DFT results

Sc$_{8}$Ru$_{6}$CoRh (Cmmm)
functional: PET-OMat-S (machine-learned potential)
isotropic aggregate V$_{S}$: 2.608 km/s
Debye temperature from elastic wave velocities: 342.8 K

Cd5HgS5Se (Pm)
functional: DFT (PBEsol)
atomic volume: 25.5 Å³/atom

tetragonal Fe2B (I4/mcm), As substituting for Fe, 1 in 16
functional: HSE06 hybrid DFT
remark: doubtful: the cell isn't fully relaxed
substitutional energy: 2.25 eV

AgHg2BSe4 (I-4), Sb substituting for Hg (site 1 of 2), 1 in 8
functional: N12
remark: doubtful: it includes the strain energy of another functional's geometry
substitutional energy: 1.00 eV

Ti$_{3}$Sb (I4/mcm), (101) surface, 7.0 Å film
functional: r2SCAN meta-GGA
surface formation energy: 1.61 J m-2

NiAu4Cu5 (P4/mmm), (110) surface, 8.2 Å film
functional: EAM (force field)
surface formation energy: 1.37 J m-2

B20 NiSi (P213), Al substituting for Si, 1 in 16
functional: DFT (PBEsol)
remark: doubtful: the average over energy may be far from the value at the Fermi level itself, and can even change the other way
N(E) within ~0.4 eV of E$_{F}$: 0.337 states/eV per atom

BaSbAsO$_{6}$ (P312), neutral arsenic self-interstitial (As$_{\mathrm{i}}$), 27-atom cell, from the pure elements
functional: SCAN+rVV10
remark: doubtful: it includes the strain energy of another functional's geometry
defect formation energy: 4.04 eV

Co$_{2}$NiAg (P4mm), (110) surface, 3.7 Å film
functional: DFT (PBEsol)
magnetic moment per atom: 1.07 μ_B/atom

Mg$_{4}$ZrAg$_{5}$ (P4/mmm), (110) surface, 4.5 Å film
functional: r²SCAN+SOC
N(E) within ~0.2 eV of E$_{F}$: 0.690 states/eV per atom

Rh2ZnB (P21/m), neutral B vacancy, 32-atom cell
functional: DFT (PBEsol)
N(E) within ~0.4 eV of E$_{F}$: 0.484 states/eV per atom

SrZrPdTe$_{3}$ (P2$_{1}$/m), (010) surface, 8.2 Å film
functional: HSE06 hybrid DFT
calculated E$_{g}$ (direct): 1.234 eV

Co$_{2}$NiAl$_{3}$ (P4/mmm)
functional: SCAN
N(E) within ~0.4 eV of E$_{F}$: 0.514 states/eV per atom

EuRu$_{2}$P$_{2}$ (I4/mmm), neutral boron interstitial defect (B$_{\mathrm{i}}$), 25-atom cell
functional: DFT (PBEsol)
N(E) within ~0.4 eV of E$_{F}$: 1.173 states/eV per atom
spin polarisation of the electronic states near the Fermi level: 70.76 %
net spin magnetic moment per cell: 33.72 μB
largest on-site spin moment: 6.696 μB

Ge$_{3}$Si$_{2}$C (P3m1), neutral germanium-on-carbon antisite (Ge$_{\mathrm{C}}$), 54-atom cell
functional: BEEF-vdW
N(E) within ~0.4 eV of E$_{F}$: 0.100 states/eV per atom

CsGaS$_{3}$ (P2$_{1}$/c), tin at the gallium position (Sn$_{\mathrm{Ga}}$), 1 in 8
functional: HSE06 hybrid DFT
remark: doubtful: it includes the strain energy of another functional's geometry
substitutional energy: 2.19 eV

ScNi$_{4}$Cu (F-43m), neutral nickel-site vacancy (V$_{\mathrm{Ni}}$), 24-atom cell
functional: HSE03
spin polarisation of the electronic states near the Fermi level: -26.97 %
net spin magnetic moment per cell: 6.568 μB
largest on-site spin moment: 0.755 μB

GaAl$_{2}$N$_{3}$ (P31m), (10-10) surface, 4.7 Å film
functional: r2SCAN meta-GGA
calculated E$_{g}$ (direct): 2.115 eV
measured: GaAl2N3 (alloy, P63mc): band gap 4.87 eV (film, optical transmittance and reflectance)

Ta2MoN3 (P-6m2), (11-20) surface, 8.7 Å film
functional: SCAN+rVV10
N(E) within ~0.2 eV of E$_{F}$: 0.384 states/eV per atom

Ta$_{4}$AlC$_{3}$ MAX phase, zirconium at the aluminum position (Zr$_{\mathrm{Al}}$), 12.5% Zr
functional: r2SCAN meta-GGA
lattice parameter along the a axis: 3.122 angstrom
c-axis lattice parameter: 24.46 angstrom
average bond length at the dopant site (12 nearest neighbors): 3.061 angstrom
change in cell volume per atom: 1.001 %

SrSiAs$_{2}$, (110) slab, about 10 Å thick (on the ordered crystal's own axes), with P for the outermost As
functional: WC
electron affinity (EA): 2.75 eV

ScZrTi2P2 (I4mm), (100) surface, 7.3 Å film
functional: HSE06 hybrid DFT
work function φ: 3.59 eV

Cs$_{2}$GeI$_{4}$ (I4/mmm), (100) surface, 14.5 Å film
functional: DFT (PBEsol)
electron affinity (EA): 3.71 eV

In$_{5}$PAs$_{3}$Sb (Imm2), (010) surface, 8.7 Å film
functional: DFT (PBEsol)
VBM depth below vacuum: 4.72 eV

Ca$_{6}$SeTe$_{5}$ (C2/m)
functional: DFT (PBEsol)
E$_{f}$: -1.71 eV atom⁻¹

Ba$_{2}$MnB$_{2}$O$_{6}$ (C2/m), (010) surface, 8.0 Å film
functional: HISS
remark: not the ground state
magnetic moment per atom: 0.45 μ_B/atom

Cd$_{2}$OS (Pnma), copper at the cadmium position (Cu$_{\mathrm{Cd}}$) (4-fold site), 1 in 16
functional: r2SCAN meta-GGA
substitutional energy: 1.55 eV

TaSnPtS$_{6}$ (P1)
functional: r2SCAN meta-GGA
remark: doubtful: the cell's symmetry or starting geometry may have kept it from a lower structure
N(E) within ~0.4 eV of E$_{F}$: 0.322 states/eV per atom

MnBi$_{2}$Te$_{4}$ (P-1)
functional: r2SCAN meta-GGA
remark: not the ground state
largest on-site spin moment: 4.553 μB
measured: MnBi2Te4 (R-3m): ordered moment 4.04 μB (for Mn, 10 K, neutron powder diffraction)

Zr$_{3}$Se$_{2}$Te$_{4}$ (P-3m1), tantalum at the zirconium position (Ta$_{\mathrm{Zr}}$) (next to 6 Te), 1 in 12
functional: PET-MAD-S 1.6 (machine-learned potential)
remark: doubtful: it includes the strain energy of another functional's geometry
substitutional energy: 2.07 eV

Zr$_{2}$Ni$_{2}$Sn (P4$_{2}$/mnm), (100) surface, 14.0 Å film
functional: HSE06 hybrid DFT
N(E) within ~0.2 eV of E$_{F}$: 0.483 states/eV per atom

alpha-GeTe (R3m), chromium at the germanium position (Cr$_{\mathrm{Ge}}$), 12.5% Cr
functional: Hartree-Fock
net spin magnetic moment per cell: 4 μB
largest on-site spin moment: 4.255 μB